K2PbBr6 in P4/mnc by PET-MAD-S 1.6 (machine-learned potential) → K_0 14 GPa
Al1 Mn1 Ni1 Ta1 in F4̄3m, cubic by DFT-PBE → K_0 198 GPa
Hg2ClI in I4mm by DFT (LDA) → K_0 28 GPa
Cd1 Te2 Zn1 in P3m1, trigonal by DFT-PBEsol → K_0 45 GPa
Cu3 Pd3 Sb2 in Pmm2, orthorhombic by PET-OMat-S (machine-learned potential) → K_0 126 GPa
Cr2 Mo1 N3 in P3̄m1, trigonal by SevenNet-0 (machine-learned potential) → K_0 313 GPa
Ge1 Si3 in Fmm2, orthorhombic by GFN1-xTB (tight binding) → K_0 75 GPa
Al1 In2 Sb3 in P3̄m1, trigonal by DFT-PBEsol → K_0 59 GPa
As1 Ga1 P1 Tl1 in Pmm2, orthorhombic by MACE-MPA-0 (machine-learned potential) → K_0 58 GPa
ZrVCN in P4/mmm, on the lattice of ZrNbCN by MACE-MPA-0 (machine-learned potential) → K_0 175 GPa
Hg1 Se1 Te7 Zn7 in Pm, monoclinic by Stillinger-Weber (force field) → K_0 57 GPa
zinc-blende gallium(III) antimonide in F4̄3m, cubic by RPBE+D3 → K_0 48 GPa; vs experimental value: bulk modulus 56.43 GPa
rutile SnO2 in P42/mnm by BLYP → K_0 134 GPa; vs experimental value: bulk modulus 218 GPa (rutile, K' fixed at 7)
rock-salt strontium monoselenide in Fm3̄m, cubic by DFT-PBE → K_0 41 GPa; vs experimental value: bulk modulus 43 GPa (rock-salt)
metallic silver in Fm3̄m, cubic by CHGNet 0.3.0 (machine-learned potential) → K_0 74 GPa; vs experimental value: bulk modulus 103.6 GPa
Ge3 Si5 Sn4 in Cm, monoclinic by SevenNet-l3i5 (machine-learned potential) → K_0 55 GPa
anatase hafnium(IV) oxide by SevenNet-0 (machine-learned potential) → K_0 174 GPa; vs experimental value: HfO2 (PbCl2 type, Pnma): bulk modulus 340 GPa
Cu2 Ga1 S4 Tl1 in I4̄, tetragonal by MACE-MPA-0+D3(BJ) (machine-learned potential) → K_0 72 GPa
wurtzite MgS in P63mc by DFT-PBE → K_0 56 GPa; vs experimental value: MgS (Fm-3m): bulk modulus 78.9 GPa (powder, high-pressure equation of state)
Al1 As3 Ga2 in Cm, monoclinic, Cm configuration, 50% heteroatomic pairs by GFN1-xTB (tight binding) → K_0 59 GPa
Mg3 O4 Zn1 in Pm3̄m, cubic by DFT (LDA) → K_0 182 GPa
cubic zinc monosulfide by Stillinger-Weber (force field) → K_0 79 GPa; vs experimental value: bulk modulus 77.1 GPa (sphalerite, 298 K, adiabatic)
Ga2 Se1 Te1 in P6̄m2, hexagonal by PBE+D3(BJ) → K_0 29 GPa
As1 Ga2 P1 in R3m, rhombohedral by PET-OMat-S+D3(BJ) (machine-learned potential) → K_0 74 GPa
Zn2TiGeO6 in R3 by rigid-ion Morse (force field) → K_0 219 GPa
La1 Na1 O6 Zr2 in P4/mmm, tetragonal by MACE-MPA-0 (machine-learned potential) → K_0 166 GPa
Mg6 S1 Se5 in R3, rhombohedral by SevenNet-l3i5 (machine-learned potential) → K_0 46 GPa
CdAlS2F in P4/mmm by PET-MAD-S 1.6 (machine-learned potential) → K_0 103 GPa
rhombohedral RbGeI3 in R3m by DFT (LDA) → K_0 17 GPa
SnSi4Ge5 in I-4m2 by GFN1-xTB (tight binding) → K_0 74 GPa
C2 Hf1 Nb1 in P4/mmm, tetragonal by DFT-PBE → K_0 267 GPa
BaSrZr2O6 in I-42m by rigid-ion Morse (force field) → K_0 158 GPa